Calculated properties

r2SCAN run on ZrH (zirconium monohydride) [#62] finished: V/N = 13.0 Å^3/atom; vs expt.: ZrH (P42/mmc): volume = 13.01 Å³/atom (diffraction)
optB86b-vdW run on LiHS·H2O [#36] finished: V/N = 12.0 Å^3/atom